Simulation summary

With optB88-vdW, we obtain for chalcopyrite CdSiAs2 [I-42d] a formation energy of -0.10 eV/atom. As measured, it has a formation enthalpy of -74.5 kJ/mol. Calculations on MoTaSe$_4$ [P-6m2, No. 187] with rev-vdW-DF2 (remark: doubtful: it includes the strain energy of another functional's geometry) yield a formation energy of -0.72 eV/atom. Calculations on Fe$_2$PtPd [P4/mmm, No. 123] with DFT-PBE yield a formation energy of -0.19 eV/atom. Calculations on TaGe [F-43m, No. 216] with DFT (r2SCAN) yield a formation energy of 0.98 eV/atom. Calculations on NbMo$_2$WS$_8$ [P-6m2, No. 187] with DFT (LDA) yield a formation energy of -1.28 eV/atom. Calculations on M'-YTaO$_4$ with DFT (LDA) (remark: doubtful: it includes the strain energy of another functional's geometry) yield a formation energy of -3.64 eV/atom. Experiment gives YTaO4 (P2/c) a formation enthalpy of -2067 kJ/mol (M' monoclinic, powder, 298 K, oxide melt solution calorimetry with literature oxide enthalpies). With DFT-PBE, we obtain for HfNbN2 [P-6m2] a formation energy of -1.35 eV/atom. With MACE-MPA-0 (machine-learned potential), we obtain for GeSiO$_4$ [Fmmm, No. 69] a formation energy of -2.33 eV/atom. With DFT-PBEsol, we obtain for In$_2$Ga$_4$AlSb$_7$ [Imm2, No. 44] a formation energy of -0.09 eV/atom. With DFT-PBEsol, we obtain for PdFe [R-3m, No. 166] (remark: not the ground state) a formation energy of 0.09 eV/atom. Calculations on MgHfSi$_2$O$_7$ [C2, No. 5] with MACE-MPA-0 (machine-learned potential) yield a formation energy of -3.17 eV/atom. With DFT (r2SCAN), we obtain for TiCr$_3$O$_6$ [R3, No. 146] (remark: doubtful) a formation energy of -2.57 eV/atom. With PET-MAD-S 1.6 (machine-learned potential), we obtain for PbHgSe$_2$ [R-3m, No. 166] a formation energy of -0.39 eV/atom. Calculations on 6H-SiC (input structure in space group P63mc) with AM05 yield a formation energy of -0.26 eV/atom. As measured, it has a formation enthalpy of -65.2 kJ/mol (6H, 298 K). Calculations on YIn$_2$Cu$_3$O$_6$ [C2/m, No. 12] with DFT (r2SCAN) (remark: doubtful: it includes the strain energy of another functional's geometry) yield a formation energy of -1.76 eV/atom. With PET-OMat-S (machine-learned potential), we obtain for InGa$_2$N$_3$ [P3m1, No. 156] a formation energy of -0.27 eV/atom. Calculations on AlBNAs [P-6m2, No. 187] with PET-OMAD-S+D3(BJ) (machine-learned potential) yield a formation energy of -0.14 eV/atom. With DFT-PBE, we obtain for Ga3PAsSb [Imm2] (remark: doubtful: it includes the strain energy of another functional's geometry) a formation energy of -0.24 eV/atom. With DFT-PBEsol, we obtain for Nb2WCrN2 [P4mm] a formation energy of -0.89 eV/atom. With DFT-PBEsol, we obtain for AuMgPt$_4$ [P-6, No. 174] a formation energy of -0.32 eV/atom. Calculations on Pb2ZrTiO6 [Pmm2] with DFT (LDA) yield a formation energy of -2.65 eV/atom. Calculations on Hf3Si3N8 [P-6] with PET-OMat-S (machine-learned potential) yield a formation energy of -1.20 eV/atom. With DFT-PBEsol, we obtain for Sn2TiZrO6 [P4/mmm] a formation energy of -2.32 eV/atom. With DFT-PBEsol, we obtain for ZrVCN [P4/mmm, No. 123] (remark: doubtful) a formation energy of -1.05 eV/atom. Calculations on rorisite (CaFCl) [P4/nmm] with DFT-PBE yield a formation energy of -3.17 eV/atom. With PW91, we obtain for TaRu [R-3m] a formation energy of -0.02 eV/atom. With SevenNet-0+D3(BJ) (machine-learned potential), we obtain for Ca2NCl [P-3m1] a formation energy of -1.73 eV/atom. With DFT-PBEsol, we obtain for anatase-type ZrO$_2$ a formation energy of -3.50 eV/atom. Measurements on ZrO2 (phase not stated) find a formation enthalpy of -1080 kJ/mol (298 K). With DFT-PBEsol, we obtain for MgO [R-3m, No. 166] a formation energy of -2.76 eV/atom. In the lab, MgO (periclase) shows a formation enthalpy of -143.81 kcal/mol (single crystal, 298.15 K, macrocrystal). Calculations on Ge$_2$Sb$_2$STe$_4$ [Cm, No. 8] with PET-OMAD-S (machine-learned potential) yield a formation energy of -0.07 eV/atom. Calculations on Ta2Nb2CN3 [I4/mmm] with DFT (r2SCAN) yield a formation energy of -1.01 eV/atom. With PW91, we obtain for Mg$_2$ZrTiO$_6$ [P4/mmm, No. 123] (remark: doubtful: it includes the strain energy of another functional's geometry) a formation energy of -2.63 eV/atom.